Simulation summary

| compound | space group | system | functional | result | experiment |
|---|---|---|---|---|---|
| BaPtAuBi₂ | #11 | (100) surface plane, film thickness 10.0 Å | DFT (PBEsol) | near-Fermi-level density of states (DOS, window half-width ≈ 0.2 eV) 0.497 states/eV per atom | - |
| Mg₂GaAl₂ | #10 | (100) surface plane, film thickness 13.0 Å | r2SCAN+D3(BJ) | near-Fermi-level density of states (DOS, window half-width ≈ 0.2 eV) 0.381 states/eV per atom | - |
| Ta₃Mo | #74 | - | r2SCAN+SOC | near-Fermi-level density of states (DOS, window half-width ≈ 0.2 eV) 1.004 states/eV per atom | - |
| Pd2P | Fm-3m | (111) surface, 16.3 Å film | r2SCAN meta-GGA | near-Fermi-level density of states (DOS, window half-width ≈ 0.2 eV) 0.576 states/eV per atom | - |
| KPtF6 | R-3m | (11-20) surface, 11.4 Å film | r2SCAN meta-GGA | near-Fermi-level density of states (DOS, window half-width ≈ 0.2 eV) 1.497 states/eV per atom | - |
| Cr₃CN | #63 | (110) surface plane, film thickness 10.5 Å | HISS | near-Fermi-level density of states (DOS, window half-width ≈ 0.2 eV) 0.246 states/eV per atom | - |
| Te | #221 | - | MS2 | near-Fermi-level density of states (DOS, window half-width ≈ 0.2 eV) 0.588 states/eV per atom; Fermi-surface average of vF 15.29 10⁵ m/s | - |
| Fe2AlB2 | P4/mbm | - | DFT (PBEsol) | near-Fermi-level density of states (DOS, window half-width ≈ 0.2 eV) 0.452 states/eV per atom; degree of spin polarisation around EF -33.31 %; highest spin moment of any atom 1.311 μ_B | Fe2AlB2 (Cmmm): ordered moment = 1.19 μB (powder, for Fe, 2 K, saturation magnetization per Fe atom) |
| WIrCo₂ | #63 | (001) surface plane, film thickness 8.3 Å | HSE06 hybrid DFT | near-Fermi-level density of states (DOS, window half-width ≈ 0.2 eV) 0.359 states/eV per atom; degree of spin polarisation around EF 30.35 %; highest spin moment of any atom 1.978 μ_B | - |
| V5Si | Cmmm | (010) surface, 6.1 Å film | r2SCAN meta-GGA | near-Fermi-level density of states (DOS, window half-width ≈ 0.2 eV) 1.554 states/eV per atom | - |
| ThSi2-type USi₂ | - | (100) surface plane, film thickness 5.8 Å | HSEsol | near-Fermi-level density of states (DOS, window half-width ≈ 0.2 eV) 0.565 states/eV per atom | - |
| MgIrAgIn | #216 | (110) surface plane, film thickness 4.6 Å | r2SCAN+SOC | near-Fermi-level density of states (DOS, window half-width ≈ 0.2 eV) 0.525 states/eV per atom | - |